Computed values

crystal & symmetry & case & expt. & functional & remark & result \\
\hline
anticotunnite Mg₂Ge & - & biaxially strained by +0.8% in the (001) plane & - & HSE & - & DOS within ~0.4 eV of EF 0.127 states/eV per atom \\
Zn₈Cd₃ & C2/m & - & - & WC & - & DOS within ~0.4 eV of EF 0.280 states/eV per atom \\
ordered Sn₁.₅Si₁.₅C₄ & R3m & at p = 3 GPa & - & r²SCAN & - & DOS within ~0.4 eV of EF 0.036 states/eV per atom \\
Rh₄TiHf₃Si₄ & Pm & - & - & v2-sregTM & - & DOS within ~0.4 eV of EF 0.639 states/eV per atom \\
hcp Co & - & 90-degree spiral spin configuration & Co (P63/mmc): ordered moment = 1.71 μB (powder, for Co) & LDA & - & DOS within ~0.4 eV of EF 1.907 states/eV per atom; max. atomic spin moment ms 0.965 Bohr magnetons; energy relative to the state initialized with parallel spins 84.89 meV per Co atom \\
Pd9NiSb2 & P4/mmm & - & - & mBEEF & - & DOS within ~0.4 eV of EF 0.722 states/eV per atom; electron spin polarization in an energy window around EF -38.54 %; max. atomic spin moment ms 1.145 Bohr magnetons \\
Cu₇ScO₁₂ & Im3̄ & +3% biaxial (110) strain at constant perpendicular cell length & - & optPBE-vdW & - & DOS within ~0.4 eV of EF 0.476 states/eV per atom \\
Zr6Co4Si3Ge3 & Amm2 & - & - & GGA-PBEsol & - & DOS within ~0.4 eV of EF 0.793 states/eV per atom \\
Pt₉FeMn₂ & P3̄m1 & - & - & rVV10 & - & DOS within ~0.4 eV of EF 0.849 states/eV per atom; electron spin polarization in an energy window around EF 1.35 %; max. atomic spin moment ms 3.685 Bohr magnetons \\
CoGe₂ & Cmce & under uniaxial strain of +2% in the [100] direction & - & GGA-PBEsol & - & DOS within ~0.4 eV of EF 0.449 states/eV per atom; energy difference ΔE with respect to the unstrained lattice 3.324 meV per atom; uniaxial tensile stress (negative in compression) 3.868 GPa \\
TiN & F4̄3m & - & - & WC & - & DOS within ~0.4 eV of EF 0.469 states/eV per atom \\
Ni₄Zr₃Ge₄ & Immm & +2.4% biaxial (001) strain at constant perpendicular cell length & - & r²SCAN & - & DOS within ~0.4 eV of EF 0.421 states/eV per atom; energy difference ΔE with respect to the unstrained lattice 19.35 meV per atom; mean in-plane normal stress in the tension-positive convention 8.328 GPa \\
VAu4 & C2/m & +3% biaxial strain in the (100) plane, other dimensions held & unstrained VAu4 (I4/m): ordered moment = 1 μB (for V, pulsed-field magnetization) & GGA-PBEsol & - & DOS within ~0.4 eV of EF 0.786 states/eV per atom; max. atomic spin moment ms 2.194 Bohr magnetons; energy difference ΔE with respect to the unstrained lattice 30.33 meV per atom; mean in-plane normal stress in the tension-positive convention 8.990 GPa \\
Y2C3 & I-43d & at 8 GPa & - & revTPSS & - & DOS within ~0.4 eV of EF 0.336 states/eV per atom \\
pyrite-type IrO₂ & - & at p = 10 GPa & - & r²SCAN & - & DOS within ~0.4 eV of EF 0.606 states/eV per atom \\
Mo₃Nb₂Se₁₀ & Cm & -3.6% biaxial (001) strain at constant perpendicular cell length & - & r2SCAN+D3(BJ) & - & DOS within ~0.4 eV of EF 0.278 states/eV per atom; energy difference ΔE with respect to the unstrained lattice 25.26 meV per atom; mean in-plane normal stress in the tension-positive convention -5.996 GPa \\
ZrTiNi2Ge2 & Pmn21 & on the lattice of HfZrNi2Ge2 & - & GGA-PBEsol & doubtful: the average over energy may be far from the value at the Fermi level itself, and can even change the other way & DOS within ~0.4 eV of EF 0.554 states/eV per atom \\
Zn₂Mn & Pmn2₁ & - & - & GGA-PBEsol & - & DOS within ~0.4 eV of EF 0.653 states/eV per atom; max. atomic spin moment ms 2.930 Bohr magnetons \\
Sn₅Si₁₀C & P3m1 & - & - & HSE & - & DOS within ~0.4 eV of EF 0.108 states/eV per atom \\
RhNaAs & P2₁3 & same cell size and shape as SrRhAs & - & r²SCAN & - & DOS within ~0.4 eV of EF 0.568 states/eV per atom \\
WTaCr₂N₄ & P3m1 & - & - & v2-sregTM & - & DOS within ~0.4 eV of EF 0.528 states/eV per atom \\
ZrHf₄S₉Te & P3m1 & biaxially strained by +0.5% in the (0001) plane & - & r2SCAN+D3(BJ) & - & DOS within ~0.4 eV of EF 0.180 states/eV per atom; energy difference ΔE with respect to the unstrained lattice 0.440 meV per atom; mean in-plane normal stress in the tension-positive convention 0.769 GPa \\
Ti4VSe8 & C2/m & - & - & GGA-PBEsol & - & DOS within ~0.4 eV of EF 0.598 states/eV per atom; electron spin polarization in an energy window around EF 14.26 %; max. atomic spin moment ms 1.624 Bohr magnetons \\
Gd₃CdO & R3̄m & under uniaxial strain of -1% in the [0001] direction & - & GGA-PBEsol & doubtful: the average over energy may be far from the value at the Fermi level itself, and can even change the other way & DOS within ~0.4 eV of EF 1.122 states/eV per atom \\
Ga₃Pu & Pm3̄m & - & - & GGA-PBEsol & - & DOS within ~0.4 eV of EF 1.083 states/eV per atom; Hill-averaged shear modulus GH 60.79 GPa; E_VRH 148.1 GPa; largest normal-mode wavenumber at the simulation cell's Brillouin-zone center 191.4 cm⁻¹; max. atomic spin moment ms 4.841 Bohr magnetons; Poisson's ratio (Voigt–Reuss–Hill average) 0.218 \\
beta-FeB & Pnma & - & ordered moment = 1.1 μB (for Fe, 4 K, magnetisation) & r²SCAN & - & DOS within ~0.4 eV of EF 0.537 states/eV per atom; electron spin polarization in an energy window around EF -43.82 %; max. atomic spin moment ms 2.170 Bohr magnetons \\
Sn₂MoHfS₈ & C2/m & +1.6% biaxial (001) strain at constant perpendicular cell length & - & r²SCAN & - & DOS within ~0.4 eV of EF 0.438 states/eV per atom; energy difference ΔE with respect to the unstrained lattice 3.463 meV per atom; mean in-plane normal stress in the tension-positive convention 1.577 GPa \\
Ni₃Ba₂P₃ & Immm & - & - & r²SCAN & - & DOS within ~0.4 eV of EF 0.558 states/eV per atom; electron spin polarization in an energy window around EF -4.95 % \\
Tl₂IrSbO₈ & Cmmm & - & - & LDA & - & DOS within ~0.4 eV of EF 0.347 states/eV per atom \\
Sn₃VSe₈ & P2/m & - & - & LDA & - & DOS within ~0.4 eV of EF 0.478 states/eV per atom; electron spin polarization in an energy window around EF 27.06 %; max. atomic spin moment ms 0.742 Bohr magnetons \\
TlGaAl3O8 & Cm & - & - & mBEEF & doubtful: the average over energy may be far from the value at the Fermi level itself, and can even change the other way & DOS within ~0.4 eV of EF 0.436 states/eV per atom \\
Ir₁₀VTa & Imm2 & biaxially strained by +1.2% in the (001) plane & - & GGA-PBEsol & - & DOS within ~0.4 eV of EF 0.887 states/eV per atom; energy difference ΔE with respect to the unstrained lattice 8.325 meV per atom; mean in-plane normal stress in the tension-positive convention 7.731 GPa \\